Simulation summary

Cu<sub>2</sub>ZnGeTe<sub>2</sub>S<sub>2</sub> [Pmn2<sub>1</sub>] was studied in r2SCAN with independent particles and HSE06's gap, where its variation of the optical absorption onset with polarisation equals 0.19 eV, its ε<sub>∞</sub> (IPA) equals 8.78, its theoretical maximum solar cell efficiency for a film 500 nm thick equals 23.1 % and its absorption coefficient at 589 nm equals 8.56 per μm.
Within r2SCANh, yttrium orthovanadate [I4<sub>1</sub>/amd] is found to have a calculated bandgap energy of 4.3 eV. In experiments on it, the band gap is 3.8 eV (zircon, single crystal, optical absorption and reflectance).
Ba4Ga2O7 [P21/c] was studied in HSE06, where its average volume per atom equals 18 Å^3/atom. Experiment gives Ba4Ga2O7 (P21/c) a volume of 17.47 Å³/atom (diffraction).
TiCuSiAs [P4/nmm] was studied in PBEsol, where its crystal density equals 6.28 g/cm³, its energy relative to the most stable decomposition products equals 17 meV/atom and its total DOS at the Fermi energy equals 0.26 per eV per atom.